## Ag2FeGeSe4 (Pmn21), neutral Ge interstitial, 32-atom cell
PBE0 results
remark: doubtful
theoretical widest gap near the Fermi level: 0.224 eV
theoretical gap between filled and empty levels: 0.000 eV
net spin moment of the cell: 0.500 μB
largest spin moment on one atom: 3.431 μB

## NiIn2Te4 (I-4), Pt substituting for Ni, 1 in 5
r2SCAN+rVV10 results
density of states within about 0.4 eV of the Fermi level: 0.711 states/eV per atom

## monoclinic Hf2SnSSe5 (Cm), Bi dopant on a Se site (BiSe) (site 3 of 3), substituted fraction x = 1/30
r2SCAN+D3(BJ) results
remark: doubtful
substitution energy: 2.0 eV

## hexagonal AuCuGa2O4 (P-6m2), (11-20) surface plane, 4.5 Å slab
r2SCAN+D4 results
ionization potential: 4.9 eV

## monoclinic VPt3 (P21/m)
r²SCAN results
energy of formation: -0.5 eV per atom
observed: VPt3 (I4/mmm): formation enthalpy = -110 kJ/mol (direct synthesis calorimetry at 1473 K)

## tetragonal Ir2PtNiAl4 (P4mm)
MS-PBEl results
remark: doubtful: it includes the strain energy of another functional's geometry
energy of formation: -0.9 eV per atom

## hexagonal CaAgBi (P63mc), (10-10) surface plane, 12.5 Å slab
PBEsol results
electron affinity: 4.1 eV

## pyrite-type PbO2 (Pa-3), Hf substituting for Pb, 1 in 8
r2SCAN0+SOC results
theoretical widest gap near the Fermi level: 1.931 eV
theoretical gap between filled and empty levels: 1.931 eV
observed: undoped PbO2 (β, P42/mnm): optical gap = 1.7 eV

## CaAu6Zn6 (P6/mmm), neutral Zn-on-Au antisite (14-fold site), 39-atom cell
HISS results
density of states within about 0.4 eV of the Fermi level: 0.276 states/eV per atom

## orthorhombic MoInO4 (Cmmm)
rVV10 results
net moment: 0.2 μB per atom

## monoclinic CsVP2S7 (C2), Ge dopant on a P site (Ge_P), substituted fraction x = 1/6
r2SCAN+D3(BJ) results
net spin moment of the cell: 5 μB
largest spin moment on one atom: 1.792 μB

## hexagonal Ti2Ir3Rh3 (P-6m2)
HSEsol results
density of states within about 0.4 eV of the Fermi level: 0.567 states/eV per atom

## SrCa2Zn2Si2 (R-3m), (11-20) surface, 10.4 Å film
PBEsol results
surface energy: 1.0 J/m²

## InGeS3, neutral Ge on the S site (GeS) (site 3 of 3) in a sheet, periodic cell with 30 atoms
HSE06 results
remark: doubtful
ionization potential: 5.7 eV

## hexagonal Ba2LaAg6 (P6/mmm), (10-10) surface plane, 7.2 Å slab
MACE-MPA-0 (machine-learned potential) results
surface energy: 0.6 J/m²

## rutile SnO2 (P42/mnm), Au substituting for Sn, 1 in 8
r2SCAN+rVV10 results
theoretical gap between filled and empty levels: 0.000 eV